| compound | space group | case | theory | remark | result | experimental value |
|---|---|---|---|---|---|---|
| ordered Hf₀.₅Zr₀.₅N | C2/m | - | DFT (PBE) | - | lattice constant a 10.71 Å; lattice constant b 3.232 Å; lattice constant c 5.607 Å; density 10.35 g/cm³; mean distance to the nearest neighbour 2.271 Å; β of the conventional cell 100.1 ° | - |
| Sb₂S₃ | Pnma | 2D form, 2 layers | HSE06@PBE | - | computed smallest direct gap 1.977 eV | bulk Sb2S3 (Pnma): smallest direct gap 1.72 eV (single crystal, direct, optical absorption) |
| h-MgO | P63/mmc | (10-10) surface, 12.1 Å film | RPBE | - | electron affinity 1.9 eV | MgO (Fm-3m): electron affinity 1 eV |
| In₂AlAsSb₂ | P3m1 | magnesium incorporated on the indium sublattice (next to 3 As and 1 Sb), 12.5% Mg | PBE+D3 | doubtful: the cell isn't fully relaxed | computed gap between filled and empty levels 0.000 eV | - |
| CoCu | P6̄m2 | (112̄0) slab, 5.0 Å film | DFT (PBEsol) | - | work function 4.2 eV | - |
| Bi₃SbSe₃Te₃ | - | neutral vacancy on the tellurium sublattice (next to 3 Bi) in a sheet, 20-atom cell | RPBE | doubtful | ionization energy 4.7 eV | - |
| SnZnSe₂ | R3m | 2D form, 2 layers | PBE0@PBE | doubtful | ionization energy 5.5 eV | - |
| TaNbP2 | Pc | (010) surface, 4.7 Å film | DFT (PBEsol) | - | work function 4.7 eV | - |
| Sb6SeTe8 | Cm | neutral Se-on-Sb antisite (site 2 of 4), 30-atom cell, from the pure elements | PBEsol+D3(BJ) | doubtful: it includes the strain energy of another functional's geometry | formation energy 1.4 eV | - |
| MoRh | R3̄m | under -1% of biaxial strain in the (0001) plane ({111} on the underlying cubic axes) | r2SCAN+rVV10 | - | density of states within about 0.4 eV of the Fermi level 0.898 states/eV per atom | - |
| MgAg₃ | I4/mmm | (100) slab, 8.2 Å film | DFT (PBE) | doubtful: it includes the strain energy of another functional's geometry | surface energy 0.9 J/m² | - |
| ordered Sn₀.₅Ge₀.₅ | Imm2 | - | SevenNet-0 (machine-learned potential) | - | formation energy 0.0 eV per atom | - |
| YAlO₃ | R32 | nitrogen incorporated on the oxygen sublattice (next to 2 Al and 2 Y), 4.17% N | r2SCAN meta-GGA | - | net spin moment of the cell 1 μB; largest spin moment on one atom 0.591 μB | - |
| ordered Zr₀.₂₅Ti₀.₇₅MoSi₂ | C2 | - | r2SCAN meta-GGA | - | density of states within about 0.4 eV of the Fermi level 0.553 states/eV per atom | - |
| alpha-quartz SiO₂ | - | (0001) slab, 9.2 Å film | HSE06@PBE | - | computed smallest direct gap 5.555 eV | bulk SiO2 (P42/mnm): optical gap 8.75 eV (single crystal, 290 K, optical absorption threshold) |
| In₂AlP₂As | Cm | (010) slab, 4.1 Å film | SCAN | - | ionization energy 5.7 eV | - |
| Ta₃Ge₂Si₄ | C222 | - | PET-OMat-S (machine-learned potential) | without LO-TO splitting | highest zone-center phonon 392 cm⁻¹ | - |
| Hf₅ZrTiN₇ | R3m | bismuth incorporated on the hafnium sublattice (site 5 of 5), 6.67% Bi | r2SCAN meta-GGA | - | density of states within about 0.4 eV of the Fermi level 0.308 states/eV per atom | - |
| HfNbCrN₃ | P3m1 | (112̄0) slab, 9.5 Å film | DFT (PBE) | doubtful | mean distance to the nearest neighbour 2.024 Å; distance between the film's outermost nuclei 7.953 Å; shortest distance between two atoms 1.826 Å | - |
| Li₄NF | I4₁/a | neutral vacancy on the nitrogen sublattice, 24-atom cell | HSE06 hybrid DFT | doubtful: the moment doesn't fit the electron count, so bands are partly filled on this k-mesh | computed widest gap near the Fermi level 1.038 eV; computed gap between filled and empty levels 0.000 eV; net spin moment of the cell 0.749 μB; largest spin moment on one atom 0.023 μB | - |
| D03 Fe₃Co | Fm3̄m | - | DFT (PBE) | doubtful | density of states within about 0.2 eV of the Fermi level 0.548 states/eV per atom; mean Fermi velocity 3.643 10⁵ m/s; spin polarisation near the Fermi level -6.35 % | - |
| Na₄IrO₄ | I4/m | (001) slab, 7.0 Å film | PW91 | - | work function 3.1 eV | - |
| ZrTi₂C | P6₃/mmc | phosphorus incorporated on the carbon sublattice, 25% P | DFT-LDA | - | density of states within about 0.4 eV of the Fermi level 0.867 states/eV per atom | - |
| Al₄GeO₈ | C2/m | (001) slab, 15.1 Å film | rigid-ion Morse (force field) | - | surface energy 2.4 J/m² | - |
| ordered In₀.₂₅Ga₀.₂₅Al₀.₅N | I4̄ | (100) slab, 4.6 Å film | DFT (PBE) | - | electron affinity 4.1 eV | - |
| Ag₂Cu₃Al₅ | C2/m | (010) slab, 8.3 Å film | PBE+D3(BJ) | - | density of states within about 0.2 eV of the Fermi level 0.383 states/eV per atom | - |
| Heusler LuAu₂In | - | - | PET-OMat-S (machine-learned potential) | - | volume 21 Å³ per atom | volume 19.84 Å³/atom (diffraction) |
| KMgBi | P4/nmm | (100) slab, 4.9 Å film | r2SCAN meta-GGA | - | surface energy 0.4 J/m² | - |
| ordered Mg₀.₅Zn₀.₅O | R3̄m | (112̄0) slab, 9.1 Å film | rSCAN | - | ionization energy 5.1 eV | - |
| ordered Hf₀.₅Ti₀.₅Si | Pmn2₁ | - | revPBE | - | density of states within about 0.2 eV of the Fermi level 0.272 states/eV per atom | - |
| PdAuSn₂ | P3̄m1 | - | DFT (PBE) | - | lattice constant a 4.227 Å; lattice constant c 5.705 Å; density 10.17 g/cm³; mean distance to the nearest neighbour 2.801 Å; shortest distance between two atoms 2.784 Å | - |
| Na₂CdCl₄ | Pbam | - | DFT (PBE) | - | computed smallest direct gap 3.831 eV | - |